Computed values

formula & symmetry & case & method & remark & highest optical phonon frequency at Γ [cm^-1] & measured \\
\hline
Ta₃MoSi₂ & Cmmm, No. 65 & - & PBEsol & without LO-TO splitting & 352 & - \\
AuRhO2 & P63/mmc & - & PET-MAD-S 1.6 (machine-learned potential) & without LO-TO splitting & 682 & - \\
CsHI₂ & I4/mcm, No. 140 & - & r2SCAN & without LO-TO splitting & 760 & - \\
2H-ZnSe & - & ε_biax = -1% in the (112̄0) plane & PBEsol & without LO-TO splitting & 221 & unstrained ZnSe (zincblende, F-43m): highest zone-centre phonon = 207 cm⁻¹ (Raman scattering) \\
Na₂SrPbCl₆ & R3, No. 146 & - & PBEsol & without LO-TO splitting & 221 & - \\
LaAuOS & Cmme, No. 67 & - & vdW-DF2 & without LO-TO splitting & 415 & - \\
CsCl-type LaAg & - & - & optB88-vdW & without LO-TO splitting & 100 & - \\
ScCuSi & P6₃/mmc, No. 194 & +1.6% (0001) biaxial strain, out-of-plane dimension fixed & HSE06 & without LO-TO splitting & 324 & - \\
tellurantimony (Sb₂Te₃) & - & +2.4% shear, axes [11̄00] and [112̄0] & vdW-DF2 & without LO-TO splitting & 147 & unstrained Sb2Te3 (rhombohedral, R-3m): highest zone-centre phonon = 165 cm⁻¹ (Raman spectroscopy) \\
KCaSb & P4/nmm & - & PET-MAD-S 1.6 (machine-learned potential) & without LO-TO splitting & 204 & - \\
ordered ZnS₀.₇₅Se₀.₂₅ & P4̄m2, No. 115 & - & r2SCAN & without LO-TO splitting & 330 & - \\
HfTaAlC & P6̄m2, No. 187 & - & PBEsol & without LO-TO splitting & 647 & - \\
Cu₂CdSiSTe₂Se & Cm, No. 8 & +2.4% shear, axes [100] and [010] & PBEsol & without LO-TO splitting & 428 & - \\
Ca₄Bi₂O & I4/mmm, No. 139 & +3% shear, axes [100] and [001] & PBEsol & without LO-TO splitting & 313 & - \\
TaMo₆ & R3̄m, No. 166 & ε_biax = -1% in the (0001) plane & MACE-MPA-0 (machine-learned potential) & without LO-TO splitting & 228 & - \\
Ga2O3 & Pbcn & +2% uniaxial strain along [001] & PBEsol & without LO-TO splitting & 685 & Ga2O3 (C2/m): highest zone-centre phonon = 767 cm⁻¹ (at room temperature, by Raman scattering, on a single crystal) \\